Calculated properties

HSE gives SrLaScO4 [I4mm] a calculated minimum vertical band gap of 4.875 eV.
LDA predicts that triclinic C8H8OS2 [#2] ((001)-plane biaxial strain: +0.5%) has an effective mass of electrons of 4.86 mₑ.
rev-vdW-DF2 gives monoclinic ScB3N4 [#8] an average Sc-site bond length (4 nearest neighbors) of 2.121 Å.
PET-OMat-S+D3(BJ) (machine-learned potential) predicts that orthorhombic silver tetrathiophosphate [#31] (-1.2% strain applied along the [010] axis) has a cell volume per atom of 20.5 Å³ per atom. In experiments on unstrained Ag3PS4 (Pmn21), the volume is 21.32 Å³/atom (diffraction).
PBEsol+DMFT gives orthorhombic CrTiH5 [#71] a maximum PM-phase persistent d-shell moment of 3.727 μB and a largest instantaneous d-shell moment m_inst of 3.888 μB.
PBEsol+D3(BJ) predicts that triclinic As2SO2 [#1] (P1-ordered, unlike-pair fraction 56%) (remark: doubtful: it includes the strain energy of another functional's geometry) has a formation energy of -0.74 eV per atom.
LDA predicts that tetragonal YHf2Al4 [#139] ((001)-plane biaxial strain: -1.6%) has a calculated band-gap energy of 0.00 eV.
PET-OMat-S (machine-learned potential) gives tetragonal Ru2Ir9Co [#123] a lowest zone-centre optic mode frequency (negative when imaginary) of 85.08 cm^-1.
LDA predicts that hexagonal PtSSe [#186] has a formation energy of -0.45 eV per atom.
r2SCAN-L gives hexagonal gallium(II) selenide [#194] a cell volume per atom of 25.3 Å³ per atom. When GaSe (P-6m2) is measured, the volume is 24.14 Å³/atom (diffraction).
r²SCAN predicts that monoclinic Tl2AlF6 [#12] has a DOS within ~0.2 eV of E_F of 0.388 states/eV per atom.
HSE06+D3(BJ) gives trigonal C6H10O3 [#145] a calculated minimum vertical band gap of 6.387 eV.